{"compound": "ZrSSe", "space_group": "P3m1", "method": "GW (G₀W₀@PBE)", "computed electronic band gap [eV]": 1.1, "lab value": "ZrSSe (alloy, P-3m1): band gap 1.32 eV (optical absorption)"}
{"compound": "SnS2", "space_group": "I-42d", "method": "r2SCAN+D3(BJ)", "remark": "doubtful: it includes the strain energy of another functional's geometry", "formation energy from the elements [eV per atom]": -0.5, "lab value": "SnS2 (P-3m1): formation enthalpy -167 kJ/mol (298 K)"}
{"compound": "trigonal Cd6 S3 Se1 Te2", "space_group": "P3m1, #156", "method": "PET-OMat-S (machine-learned potential)", "remark": "without LO-TO splitting", "top zone-centre optical mode [cm^-1]": 270}
{"compound": "LaAlO3", "space_group": "I4/mcm", "system": "-3% uniaxial strain along [001]", "method": "DFT (PBE)", "cell parameter a [Å]": 5.436, "c [Å]": 7.441, "mass per unit volume [g/cm3]": 6.461, "mean distance to the closest neighbouring atom [Å]": 2.023, "shortest center-to-vertex distance in the Al coordination polyhedron [Å]": 1.860, "distance from aluminum to the furthest atom in its first coordination sphere [Å]": 1.934, "lab value": "unstrained LaAlO3 (perovskite, R-3c): density 6.532 g/cm³ (from unit-cell volume)"}
{"compound": "tetragonal Ca2 Fe1 Nb1 O6", "space_group": "P4/mmm, #123", "method": "DFT (PBE)", "remark": "doubtful", "formation energy from the elements [eV per atom]": -2.6}
{"compound": "tetragonal F4 Mg1 Zn1", "space_group": "P4̄2₁m, #113", "system": "+3% biaxial strain in the (001) plane, other dimensions held", "method": "DFT (PBE)", "mean distance to the closest neighbouring atom [Å]": 2.045, "shortest center-to-vertex distance in the F coordination polyhedron [Å]": 2.036, "distance from fluorine to the furthest atom in its first coordination sphere [Å]": 2.129}
{"compound": "trigonal Mo1 N2 Nb1", "space_group": "P3̄m1, #164", "method": "PET-MAD-S 1.6 (machine-learned potential)", "formation energy from the elements [eV per atom]": -0.8}
{"compound": "tetragonal C2 Ir2 Zn1", "space_group": "I4/mmm, #139", "method": "SevenNet-l3i5 (machine-learned potential)", "remark": "doubtful: it relaxed to a cell whose proportions differ from the given one's by over 8%", "lowest zone-center optical phonon frequency (negative if imaginary) [cm^-1]": 59.28}
{"compound": "rhombohedral Be3 Cd4 Se1 Te6", "space_group": "R3m, #160", "method": "PET-MAD-S 1.6 (machine-learned potential)", "c44 [GPa]": 16.55}
{"compound": "cubic Co3 Ni1 Si8", "space_group": "Pm3̄m, #221", "system": "+2% uniaxial strain along [110]", "method": "DFT (PBEsol)", "electronic DOS in a window of about ±0.4 eV centered on the Fermi energy [states/eV per atom]": 0.295, "total energy per atom referenced to zero strain [meV per atom]": 3.099, "σ (uniaxial, tension positive) [GPa]": 4.189}
{"compound": "trigonal C4 Ge1 Si4 Sn1", "space_group": "P3m1, #156", "system": "+2% biaxial strain in the (10-10) plane", "method": "DFT (r2SCAN)", "c [Å]": 14.15, "mass per unit volume [g/cm3]": 4.300, "mean distance to the closest neighbouring atom [Å]": 1.956, "shortest center-to-vertex distance in the C coordination polyhedron [Å]": 1.880, "distance from carbon to the furthest atom in its first coordination sphere [Å]": 2.112, "out-of-plane strain normal to (101̄0) [%]": -1.116}
{"compound": "CuZnCl4", "space_group": "P-4m2", "system": "-0.75% biaxial strain in the (001) plane", "method": "PBE+D3(BJ)", "net spin moment [Bohr magnetons per atom]": 0.1}
{"compound": "rock-salt NbC", "space_group": "Fm-3m", "method": "WC", "c44 [GPa]": 174.1, "ν_VRH": 0.225, "longitudinal wave speed c_L in a polycrystal [km s⁻¹]": 8.761, "speed of sound (shear waves, polycrystal) [km s⁻¹]": 5.221, "Debye temperature from elastic constants [K]": 771.9, "lab value": "C44 150 GPa (rock salt, single crystal), Poisson's ratio 0.22 (experiment of Brown et al. 1966), Debye temperature 740 K (NaCl type, from elastic constants)"}
{"compound": "rhombohedral Co1 Fe2 Mn1", "space_group": "R3̄m, #166", "method": "PET-OMat-S (machine-learned potential)", "c44 [GPa]": 82.83, "ν_VRH": 0.126, "longitudinal wave speed c_L in a polycrystal [km s⁻¹]": 4.946, "speed of sound (shear waves, polycrystal) [km s⁻¹]": 3.236, "Debye temperature from elastic constants [K]": 482.1}
{"compound": "Sr3Hf2O7", "space_group": "I4/mmm", "system": "on the lattice of Sr3Ti2O7", "method": "DFT (PBEsol)", "electron band mass [m_e]": 0.44}
{"compound": "tetragonal I2 Mg4 N1 Sb1", "space_group": "I4̄m2, #119", "method": "SevenNet-0 (machine-learned potential)", "formation energy from the elements [eV per atom]": -0.5}
{"compound": "cubic As4 Si3", "space_group": "P4̄3m, #215", "method": "DFT (LDA)", "computed electronic band gap [eV]": 0.4}
{"compound": "ZnSiN2", "space_group": "R3m", "system": "+1.6% biaxial strain in the (0001) plane", "method": "PBE+D2", "atomic volume [Å³/atom]": 11}
{"compound": "orthorhombic Pb1 S1 Se1 Sn1", "space_group": "Amm2, #38", "system": "-2% uniaxial strain along [100]", "method": "r2SCAN+rVV10", "cell parameter a [Å]": 4.165, "cell parameter along the b axis [Å]": 4.243, "c [Å]": 11.81, "mass per unit volume [g/cm3]": 6.951, "mean distance to the closest neighbouring atom [Å]": 2.701, "shortest center-to-vertex distance in the Se coordination polyhedron [Å]": 2.650}
{"compound": "orthorhombic Ca1 Cd1 Pt1 Sn1", "space_group": "Amm2, #38", "system": "-3% biaxial strain in the (010) plane", "method": "DFT (PBEsol)", "atomic volume [Å³/atom]": 21}
{"compound": "tetragonal Cr2 Mo1 O9", "space_group": "P4/mmm, #123", "system": "at 10 GPa", "method": "AM05", "atomic volume [Å³/atom]": 12}
{"compound": "orthorhombic Ge1 O8 Si3", "space_group": "Immm, #71", "system": "+2.25% biaxial strain in the (001) plane, other dimensions held", "method": "RPBE+D3", "total energy per atom referenced to zero strain [meV per atom]": 18.42, "avg. in-plane stress (+ = tension) [GPa]": 15.86}
{"compound": "trigonal Ag1 F6 Ge1 Rb1", "space_group": "P3m1, #156", "system": "+0.8% uniaxial strain along [0001]", "method": "DFT (PBE)", "mean ε_trans [%]": -0.124}
{"compound": "monoclinic O5 Ta1 V1", "space_group": "Pm, #6", "system": "at 3 GPa", "method": "PET-MAD-S 1.6 (machine-learned potential)", "atomic volume [Å³/atom]": 12, "lab value": "O5 Ta1 V1 (Pnma) at ambient pressure: volume 16.19 Å³/atom (diffraction)"}
{"compound": "Hf3ZrSe8", "system": "sheet, +0.75% biaxial strain in its plane", "method": "RPBE+SOC", "valence band maximum below the vacuum level [eV]": 5.4}
{"compound": "tetragonal Cu1 Nb2 Pt1", "space_group": "P4/mmm, #123", "method": "r2SCAN+SOC", "remark": "doubtful: it includes the strain energy of another functional's geometry", "formation energy from the elements [eV per atom]": -0.2}
{"compound": "cubic O3 Pb1 Ru1", "space_group": "Pm3̄m, #221", "method": "DFT (PBE)", "remark": "doubtful", "net spin moment [Bohr magnetons per atom]": 0.3}
{"compound": "β-Li2SO4", "space_group": "P21/c", "system": "-2.25% uniaxial strain along [010]", "method": "DFT (PBEsol)", "total energy per atom referenced to zero strain [meV per atom]": 0.993, "σ (uniaxial, tension positive) [GPa]": -1.160}
{"compound": "osbornite (TiN)", "system": "+3.6% shear strain between [110] and [001]", "method": "MEAM (force field)", "lowest zone-center optical phonon frequency (negative if imaginary) [cm^-1]": 461.5}
{"compound": "Cu2SSe", "space_group": "P-6m2", "system": "at 6 GPa", "method": "DFT (PBE)", "atomic volume [Å³/atom]": 18}
{"compound": "cubic Au3 Cu1", "space_group": "Pm3̄m, #221", "system": "+1.5% biaxial strain in the (001) plane", "method": "DFT (PBE)", "computed electronic band gap [eV]": 0.0, "lab value": "unstrained Au3 Cu1 (ordered L1_2, Pm-3m): band gap 0 eV (metallic, no gap)"}
{"compound": "SnSiC2", "space_group": "P63mc", "system": "+1.5% uniaxial strain along [11-20]", "method": "DFT (PBEsol)", "computed smallest direct gap [eV]": 2.311}